| Formula | Symmetry | Case | Functional | Remark | Result | experimental value |
|---|---|---|---|---|---|---|
| ordered Sn₀.₅Ge₀.₂₅Si₀.₂₅ | Pm, monoclinic | - | rev-vdW-DF2 | - | calculated electronic band gap 0.00 eV | - |
| ordered Sn₀.₂₅Si₀.₇₅ | R3m, rhombohedral | +1.5% (0001) biaxial strain | GFN1-xTB (tight binding) | - | mean atomic volume 24.9 Å³ per atom | - |
| ordered Ba₀.₇₅Sr₀.₂₅O | Pm3̄m, cubic | ε_[001] = +3%, uniaxial | PBE | - | calculated electronic band gap 2.15 eV | - |
| Os₂Mn₂O₇ | Fd3̄m, cubic | - | PBE+U | - | a-axis lattice constant 10.10 angstrom | - |
| wurtzite cadmium(II) sulfide | - | - | r2SCAN | - | isotropic shear modulus μ (Hill approximation) 16.88 GPa; E_VRH 46.32 GPa; second-order elastic constant C11 84.25 GPa; second-order elastic constant C12 51.88 GPa; second-order elastic constant C13 44.64 GPa | shear modulus 15 GPa (hexagonal, 293 K, polycrystal average from single-crystal data), Young's modulus 42 GPa (hexagonal, 293 K, polycrystal average from single-crystal data), C11 81.6 GPa (hexagonal, single crystal), C12 58.1 GPa (hexagonal, single crystal, constant electric field), C13 51 GPa |
| Ti₂ZrHfO₈ | Pm, monoclinic | ε_[001] = -1%, uniaxial | PBEsol | - | a-axis lattice constant 6.264 angstrom; b-axis lattice constant 3.898 angstrom; c-axis length 9.165 angstrom; theoretical density 3.662 g/cm³; average nearest-neighbor distance ⟨dNN⟩ 1.884 angstrom; min. Zr–1NN distance 1.963 angstrom | - |
| In3SbSe3Te3 | Pm | on the lattice of Bi3SbSe3Te3 | PBE+D3(BJ) | - | minimum optical phonon frequency ω_min at the Γ point (imaginary modes negative) 19.30 1/cm | - |
| MgZnO2 | C2/m | - | rigid-ion Morse (force field) | - | mean atomic volume 9.3 Å³ per atom | - |
| FeSe | - | sheet, +1% uniaxial strain along a shortest lattice vector | PBE | doubtful | average nearest-neighbor distance ⟨dNN⟩ 2.308 angstrom; out-of-plane distance between the outermost atoms 2.781 angstrom; min. Se–1NN distance 2.308 angstrom; d_max from Se to its first coordination shell 2.316 angstrom; in-plane lateral strain -0.371 % | - |
| Al₂CoPtRu₂ | P4mm, tetragonal | - | SevenNet-0 (machine-learned potential) | - | second-order elastic constant C44 69.07 GPa; Voigt-Reuss-Hill Poisson ratio ν_VRH 0.399; polycrystalline longitudinal sound velocity 4.936 km s⁻¹; transverse sound velocity vt of the polycrystalline aggregate 2.028 km s⁻¹; Debye temperature from elastic constants 287.1 K | - |
| ordered Hf₀.₈Ti₀.₂N | I4/mmm, tetragonal | - | WC | - | electronic density of states near the Fermi level (within about 0.2 eV) 0.341 states/eV per atom | - |
| bct Sn | I4/mmm | - | r2SCAN | - | compression modulus 49 GPa | bulk modulus 56.65 GPa (body-centered tetragonal, high-pressure phase, extrapolated to zero pressure, diamond anvil XRD) |
| defect chalcopyrite cadmium selenogallate | I4̄, tetragonal | +2% equibiaxial strain in (110), other strain components zero | SevenNet-l3i5+D3(BJ) (machine-learned potential) | - | energy difference ΔE with respect to the unstrained lattice 5.402 meV per atom; mean in-plane stress (negative in compression) 1.623 GPa | - |
| hexagonal trilithium phosphide | P6₃/mmc, hexagonal | - | PBEsol | - | mean atomic volume 14.6 Å³ per atom | volume 14.63 Å³/atom (167 K, diffraction) |
| Cr2OSe | P-4m2 | spins ferromagnetic | LDA+U | - | net spin moment 1.96 μB/atom | - |
| CdSbS2Br | C2/m | -1.5% uniaxial strain along [100] | PBEsol | - | low-frequency dielectric constant 41.5 | - |
| α′-Ag3In | Pm-3m | +1.5% biaxial strain in the (110) plane | PBE | - | calculated electronic band gap 0.00 eV | - |
| Ru6GeSi | R-3m | - | PET-OMat-S (machine-learned potential) | - | second-order elastic constant C11 370.4 GPa; second-order elastic constant C12 245.4 GPa; second-order elastic constant C13 140.4 GPa; second-order elastic constant C33 319.4 GPa; second-order elastic constant C44 -809.3 GPa | - |
| Al₄GaNiMn₂ | Pmmm, orthorhombic | - | PBE | - | mean atomic volume 13.7 Å³ per atom | - |
| AlSc₅N₆ | C2/m, monoclinic | ε_[100] = -1%, uniaxial | PBE | - | energy difference ΔE with respect to the unstrained lattice 1.311 meV per atom; σ_uniaxial (tensile > 0) -3.670 GPa | - |
| layered hexagonal aluminium nitride | - | - | r2SCAN | - | low-frequency dielectric constant 20.2 | AlN (P63mc): static permittivity 8.7 (ceramic, 298 K, at 1 kHz) |
| AlCl3 | C2/m | at 4 GPa | MACE-MPA-0+D3(BJ) (machine-learned potential) | - | mean atomic volume 19.9 Å³ per atom | AlCl3 (C2/m) at ambient pressure: volume 22.09 Å³/atom (diffraction) |
| Zn₃Sn₂O₅ | R3m, rhombohedral | - | PBEsol | - | theoretical density 6.159 g/cm³; average nearest-neighbor distance ⟨dNN⟩ 2.059 angstrom; a-axis lattice constant 3.255 angstrom; c-axis length 45.27 angstrom; average Sn-site bond length (4 nearest neighbors) 2.296 angstrom | - |
| NiAs-type MoN | P63/mmc | - | PBE | - | formation energy -0.18 eV/atom | MoN (phase not stated): formation enthalpy -0.369 eV/atom |